DFT results

ordered PbSe0.4Te0.6 (Immm, No. 71), (1 0 0) facet, 8.9 Å film | HSE06 | slab thickness between the outermost nuclei: 7.133 Å
Nb2PtSi2 (P4/mbm, No. 127), v_Nb×, 30-atom cell, from the pure elements | PBEsol | E_f: 1.63 eV
PdSn5 (Fmmm, No. 69), Ga_Sn (site 1 of 3), 1 in 20 | r2SCAN | N(E) within ~0.4 eV of EF: 0.420 states/eV per atom
Ge4SSe3 (P21/m), sheet, 2 layers | HSE06 | calculated min. direct gap: 1.712 eV | directionally averaged hole effective mass (harmonic mean): 0.412 m_e
WZ InP | DD-r²SCANH | calculated largest gap near EF: 1.567 eV | calculated HOMO-LUMO energy gap ΔEHL: 1.567 eV; vs measured: InP (P63mc): band gap 1.42 eV (nanostructure, 300 K, photoluminescence)
Ta6SbAs8P3 (P1, No. 1), close pair | HSE06 | N(E) within ~0.4 eV of EF: 0.094 states/eV per atom
Ba2CaTaO6 (C2/m, No. 12), (0 1 0) facet, 5.9 Å film | r2SCAN (remark: doubtful: it includes the strain energy of another functional's geometry) | surface formation energy: 1.08 J m-2
Ba2CaSnSe4 (P2/m, No. 10), Bi_Sn, 1 in 4 | TASK | total magnetization of the cell: 1 Bohr magnetons | largest atomic spin magnetic moment: 0.278 Bohr magnetons
NiBi2F8 (C2/m, No. 12), 2D sheet, 2 layers | BEEF-vdW (remark: not the ground state) | largest atomic spin magnetic moment: 1.703 Bohr magnetons
ZrCo2Ni4, (101)-cut slab, about 11 Å thick (on the ordered crystal's own axes), with Pt for the outermost Ni | r2SCAN (remark: doubtful) | electron work function: 5.09 eV
Ba5Bi2O2 (C2/m, No. 12) | PBEsol | lowest ω_opt(Γ) (< 0 if imaginary): 34.71 cm-1
Hf2ZrTaS8 (P2/m), La substituting for Hf (site 1 of 2), 1 in 4 | rVV10 | N(E) within ~0.4 eV of EF: 0.398 states/eV per atom
Mg2Rh3In (Cmmm, No. 65), Mg_Rh× (next to 2 In and 6 Mg), 54-atom cell, from the pure elements | r2SCAN (remark: doubtful) | E_f: 0.24 eV
Ta5Tl3 (Cmmm) | PBEsol | calculated Eg: 0.00 eV
Hf2CSi (P63/mmc), Ge substituting for Si, 1 in 8 | r2SCAN | unit-cell edge length a: 3.277 Å | cell parameter along the c axis: 13.33 Å | mean distance between the dopant and its 6 nearest neighbours: 2.817 Å | ΔV_atom/V_atom: 0.301 %
Y3ZnGa2 (P-3m1), (10-10) surface, 8.6 Å film | LDA | N(E) within ~0.2 eV of EF: 0.737 states/eV per atom
Cd2Zn3S4Se (Imm2), (100) surface, 7.9 Å film | r²SCAN+rVV10 | E_vac − E_VBM: 6.13 eV
MoCrC (P3m1), (11-20) surface, 5.9 Å film | TASK (remark: doubtful) | electron work function: 3.74 eV
TaPt5 (Cmmm, No. 65), (0 1 0) facet, 11.8 Å film | PBEsol | surface formation energy: 1.87 J m-2
MgZnHfO4 (Imma, No. 74) | r2SCAN | unit-cell edge length a: 6.005 Å | unit-cell edge length b: 6.265 Å | cell parameter along the c axis: 8.649 Å
InGa2AlP4 (I-4), Cd substituting for Al, 1 in 4 | AM05 (remark: doubtful: it includes the strain energy of another functional's geometry) | energy of substitution: 1.71 eV
V3Cr2Al2 (R-3m), (11-20) surface, 10.5 Å film | r2SCAN (remark: doubtful) | N(E) within ~0.2 eV of EF: 0.681 states/eV per atom | spin polarization ratio near the Fermi energy: 14.65 % | largest atomic spin magnetic moment: 3.189 Bohr magnetons
KGdTe2 (R-3m, No. 166) | PBEsol | volume per atom: 34.9 Å³ per atom; vs measured: volume 35.66 Å³/atom (diffraction)
Ti2VSi6 (C222, No. 21), neutral antisite vanadium on the silicon sublattice (next to 5 Si, 2 Ti and 3 V), 36-atom cell, from the pure elements | r2SCAN | E_f: 1.34 eV